DFT results

Formula & Symmetry & Case & Functional & Remark & Result & measured \\
\hline
WMoS6 & P4mm & - & vdW-DF-cx & doubtful: it relaxed to a cell whose proportions differ from the given one's by over 8% & lowest ω$_{opt}$(Γ) (< 0 if imaginary) -96.69 cm⁻¹ & - \\
2H-gallium(II) sulfide & - & under biaxial strain of +1.5% in the (0001) plane & PET-MAD-S 1.6+D3(BJ) (machine-learned potential) & - & lowest ω$_{opt}$(Γ) (< 0 if imaginary) 24.77 cm⁻¹ & - \\
monoclinic SnGe$_2$Si$_3$N$_8$ & C2/m & uniaxial strain ε = +3.6% along [100] & DFT-PBEsol & - & lowest ω$_{opt}$(Γ) (< 0 if imaginary) 101.4 cm⁻¹ & - \\
Sr2NI & R-3m & on the lattice of Ba2NI & DFT-PBEsol & - & lowest ω$_{opt}$(Γ) (< 0 if imaginary) 35.86 cm⁻¹ & - \\
anatase (titanium dioxide) & - & uniaxial strain ε = +1% along [001] & PET-OMAD-S (machine-learned potential) & - & lowest ω$_{opt}$(Γ) (< 0 if imaginary) 128.7 cm⁻¹ & - \\
rhombohedral SrPbSe$_2$ & R$\bar{3}$m & - & DFT-PBEsol & - & lowest ω$_{opt}$(Γ) (< 0 if imaginary) 56.11 cm⁻¹ & - \\
arsenic triselenide & - & nanosheet & DFT-PBEsol & - & lowest ω$_{opt}$(Γ) (< 0 if imaginary) 23.91 cm⁻¹ & - \\
L10 NiCu & - & under biaxial strain of -1.6% in the (001) plane & PET-OMat-S (machine-learned potential) & - & lowest ω$_{opt}$(Γ) (< 0 if imaginary) 192.5 cm⁻¹ & - \\
cubic CdSn$_3$Te$_4$ & P$\bar{4}$3m & - & DFT (LDA) & - & lowest ω$_{opt}$(Γ) (< 0 if imaginary) -31.34 cm⁻¹ & - \\
hexagonal close-packed iridium & - & under biaxial strain of +1% in the (0001) plane & MEAM (force field) & - & lowest ω$_{opt}$(Γ) (< 0 if imaginary) 145.2 cm⁻¹ & - \\
wurtzite InP & P63mc & +2% biaxial strain in the (0001) plane & rSCAN & - & lowest ω$_{opt}$(Γ) (< 0 if imaginary) 60.81 cm⁻¹ & - \\
hexagonal KSrCO$_3$F & P$\bar{6}$m2 & uniaxial strain ε = -0.75% along [0001] & DFT-PBEsol & - & lowest ω$_{opt}$(Γ) (< 0 if imaginary) 51.70 cm⁻¹; ε$_∞$ (isotropic average) 2.378; long-wavelength index of refraction (isotropic average) 1.542; birefringence Δn (n$_e$ − n$_o$) -0.122 & unstrained KSrCO3F (P-6m2): size of the birefringence = 0.1117 (at 532 nm, refractive indices measured at five wavelengths) \\
orthorhombic In$_4$PSb$_3$ & Pmm2 & - & PET-MAD-S 1.6 (machine-learned potential) & - & lowest ω$_{opt}$(Γ) (< 0 if imaginary) 42.69 cm⁻¹ & - \\
hexagonal nickel selenide & P6$_3$mc & - & PET-OMAD-S (machine-learned potential) & - & lowest ω$_{opt}$(Γ) (< 0 if imaginary) 58.96 cm⁻¹ & - \\
zirconium ditelluride & - & nanosheet, uniaxial Δa/a$_0$ = +1% at fixed transverse dimensions, with a the shortest lattice vector & CHGNet 0.3.0 (machine-learned potential) & - & lowest ω$_{opt}$(Γ) (< 0 if imaginary) 68.22 cm⁻¹ & - \\
Nb3ZrO8 & Pmm2 & - & MACE-MPA-0 (machine-learned potential) & - & lowest ω$_{opt}$(Γ) (< 0 if imaginary) -98.83 cm⁻¹ & - \\
rhombohedral InScO$_3$ & R3m & - & SevenNet-0+D3(BJ) (machine-learned potential) & - & lowest ω$_{opt}$(Γ) (< 0 if imaginary) 105.7 cm⁻¹ & - \\
trigonal ZnHgS$_2$ & P3m1 & - & optB88-vdW & - & lowest ω$_{opt}$(Γ) (< 0 if imaginary) 28.65 cm⁻¹ & - \\
rhombohedral Ru$_4$Sn$_3$Si & R3 & - & PET-MAD-S 1.6 (machine-learned potential) & - & lowest ω$_{opt}$(Γ) (< 0 if imaginary) 89.46 cm⁻¹ & - \\
cubic MgAg$_2$ & Fd$\bar{3}$m & lattice parameters set to MgCu$_2$ values & PET-MAD-S 1.6 (machine-learned potential) & - & lowest ω$_{opt}$(Γ) (< 0 if imaginary) -107.0 cm⁻¹ & - \\
MgBi2SnO6 & R3 & - & MACE-MPA-0 (machine-learned potential) & - & lowest ω$_{opt}$(Γ) (< 0 if imaginary) 74.71 cm⁻¹ & - \\
orthorhombic Mg$_3$Hg$_3$Zn$_2$Se$_8$ & Cmm2 & - & DFT-PBEsol & - & lowest ω$_{opt}$(Γ) (< 0 if imaginary) 20.73 cm⁻¹ & - \\
ZrO2 & P42/nmc & +3.6% biaxial strain in the (001) plane & SevenNet-l3i5 (machine-learned potential) & - & lowest ω$_{opt}$(Γ) (< 0 if imaginary) -89.67 cm⁻¹ & - \\
monoclinic Ga$_6$SbBi$_5$ & Cm & - & PET-MAD-S 1.6 (machine-learned potential) & - & lowest ω$_{opt}$(Γ) (< 0 if imaginary) 36.62 cm⁻¹ & - \\
NiFe2 & Fm-3m & - & DFT-PBEsol & - & lowest ω$_{opt}$(Γ) (< 0 if imaginary) 197.1 cm⁻¹ & - \\
trigonal Ga$_3$As$_2$Sb & P3m1 & - & DFT (r2SCAN) & - & lowest ω$_{opt}$(Γ) (< 0 if imaginary) 48.21 cm⁻¹ & - \\
tetragonal Al$_2$AsSb & P$\bar{4}$m2 & +2% biaxial strain parallel to (001), zero out-of-plane strain & DFT-PBE & - & lowest ω$_{opt}$(Γ) (< 0 if imaginary) 83.07 cm⁻¹ & - \\
tetragonal PbGe$_3$ & P$\bar{4}$m2 & - & r2SCAN+rVV10 & - & lowest ω$_{opt}$(Γ) (< 0 if imaginary) 45.30 cm⁻¹ & - \\
monoclinic In$_2$AlGaSe$_6$ & Cm & - & MACE-MPA-0+D3(BJ) (machine-learned potential) & - & lowest ω$_{opt}$(Γ) (< 0 if imaginary) 33.38 cm⁻¹ & - \\
trigonal GaAl$_2$PAs$_2$ & P3m1 & under biaxial strain of +0.75% in the (0001) plane & DFT-PBE & - & lowest ω$_{opt}$(Γ) (< 0 if imaginary) 67.95 cm⁻¹ & - \\
wurtzite boron nitride & - & - & DFT-PBEsol & - & lowest ω$_{opt}$(Γ) (< 0 if imaginary) 469.6 cm⁻¹ & - \\
cubic LiAg$_2$Ge & Fm$\bar{3}$m & lattice parameters set to LiAg$_2$In values & DFT-PBE & - & lowest ω$_{opt}$(Γ) (< 0 if imaginary) 66.51 cm⁻¹ & - \\